Calculated properties

In experiments on OsO2 (P42/mnm), the formation enthalpy is -294.55 kJ/mol (298 K). OsO2 (space group P42/mnm) was studied in GGA-PBE, where its formation energy equals -0.89 eV atom⁻¹.
VMnSi4 (space group P4/mmm) was studied in r²SCAN, where its formation energy equals -0.31 eV atom⁻¹.
monoclinic CaBiF7 (space group C2/c) was studied in r²SCAN, where its formation energy equals -2.76 eV atom⁻¹.
tetragonal CsRbAu2I6 (space group I-4m2) was studied in r²SCAN+rVV10, where its formation energy equals -0.78 eV atom⁻¹.
monoclinic IrSb2 (space group P21/c) was studied in r²SCAN, where its formation energy equals -0.43 eV atom⁻¹.
orthorhombic LiSb3O4Br2 (space group Amm2) was studied in r²SCAN, where its formation energy equals -1.38 eV atom⁻¹.
Within r²SCAN+rVV10, tetragonal TlPbXeF3 (space group P4/nmm) is found to have a formation energy of -1.93 eV atom⁻¹.
hexagonal Sc2Tl (space group P63/mmc) was studied in GGA-PBE, where its formation energy equals -0.28 eV atom⁻¹.
orthorhombic NaFeAlF7 (space group Imma) was studied in r²SCAN+U, where its formation energy equals -3.20 eV atom⁻¹.
tetragonal Sr2AgFeO6 (space group I4/m) was studied in r²SCAN+U, where its formation energy equals -1.77 eV atom⁻¹.
Within r²SCAN+rVV10, rhombohedral RbSnF3 (space group R3m) is found to have a formation energy of -2.65 eV atom⁻¹.
Within r²SCAN, Cs3FeS3 (space group P63/m) is found to have a formation energy of -1.08 eV atom⁻¹.
KAgO2 (space group Pmmm) was studied in r²SCAN, where its formation energy equals -0.78 eV atom⁻¹.
Within HSE, colquiriite-type LiSrAlF6 is found to have a formation energy of -3.74 eV atom⁻¹.
Within r²SCAN+U, monoclinic Cr2O3(AsO4) (space group P21) is found to have a formation energy of -1.69 eV atom⁻¹.
Within r²SCAN+rVV10, tetragonal Rb2RaSiS4 (space group I-42m) is found to have a formation energy of -1.50 eV atom⁻¹.
cubic KAg3HfSe4 (space group P-43m) was studied in HSE, where its formation energy equals -0.88 eV atom⁻¹.
Within r²SCAN, hexagonal YbAcBe2Si2 (space group P63/mmc) is found to have a formation energy of -0.49 eV atom⁻¹.
Within HSE, rhombohedral W3N5H3 (space group R3m) is found to have a formation energy of -0.38 eV atom⁻¹.
Within r²SCAN, rhombohedral Ba3Pb3V4O16 (space group R-3m) is found to have a formation energy of -2.59 eV atom⁻¹.
Within GGA-PBE, cubic Ti3Te (space group Pm-3n) is found to have a formation energy of -0.33 eV atom⁻¹.
Experiment gives Sr(N3)2 (Fddd) a formation enthalpy of 1.7 kcal/mol. Within r²SCAN, tetragonal Sr(N3)2 (space group I422) is found to have a formation energy of -0.21 eV atom⁻¹.
Experiment gives Cs2MoO4 (Pnma) a formation enthalpy of -1515 kJ/mol (powder, 298.15 K, solution calorimetry in CsOH solution). Within HSE, monoclinic Cs2MoO4 (space group C2/m) is found to have a formation energy of -2.11 eV atom⁻¹.
ZrBr (space group R-3m) was studied in r²SCAN+rVV10, where its formation energy equals -1.18 eV atom⁻¹.
Within r²SCAN, Heusler Cu2ZrAl (space group Fm-3m) is found to have a formation energy of -0.39 eV atom⁻¹.
Within r²SCAN+rVV10, monoclinic BaBiTeS2 (space group P21/m) is found to have a formation energy of -1.16 eV atom⁻¹.
Within GGA-PBE, CuAuSe4 (space group P21/m) is found to have a formation energy of -0.09 eV atom⁻¹.
Within r²SCAN+U, monoclinic K2NaMnBr6 (space group P21/c) is found to have a formation energy of -1.51 eV atom⁻¹.
orthorhombic Hg2CdTe3 (space group Cmc21) was studied in r²SCAN+rVV10, where its formation energy equals -0.27 eV atom⁻¹.
Within r²SCAN, tetragonal HfRe2B2C (space group P4/mmm) is found to have a formation energy of -0.03 eV atom⁻¹.
In experiments on FeVO4 (P-1), the formation enthalpy is -277.72 kcal/mol (298 K). Within HSE, cubic FeVO4 (space group F-43m) is found to have a formation energy of -2.15 eV atom⁻¹.
Within r²SCAN, rhombohedral Sr2GaTaO6 (space group R-3) is found to have a formation energy of -3.05 eV atom⁻¹.